Computed values

When SrAl2ZrO6 in R32 (on the lattice of BaAl2ZrO6) is calculated with QSGW+BSE, the binding energy of the lowest zero-momentum exciton is 0.742 eV, the lowest bright exciton energy is 5.639 eV and the refractive index at 589 nm including excitonic effects is 1.995. We ran r2SCAN on TiVAs in P-62m, hexagonal and found that its ΔEf is -0.83 eV per atom. We ran HSE06+D3(BJ) on C9H3Cl2NO2S in C2/c, monoclinic and found that its theoretical energy band gap is 3.70 eV. We ran SCAN on CdHfPd2 in Fm-3m, cubic and found that its DOS near EF (about ±0.2 eV) is 0.496 states/eV per atom and its ⟨vF⟩ is 6.392 10⁵ m/s. When CSi4 in Imm2, orthorhombic (+1.5% (001) biaxial strain) is calculated with PET-MAD-S 1.6 (machine-learned potential), the atomic volume is 15.8 Å3/atom. We ran MS-B86bl on Cs2AgBiCl6 double perovskite and found that its atomic volume is 33.9 Å3/atom. Experimentally, it has a volume of 31.43 Å³/atom (293 K, diffraction). When Ba4AsBr5 in Immm, orthorhombic is calculated with PBEsol, the ΔEf is -2.08 eV per atom. When Ti2VPtN in P4/mmm, tetragonal is calculated with PET-OMAD-S (machine-learned potential), the lowest zone-center optical phonon frequency (negative if imaginary) is 132.9 cm^-1.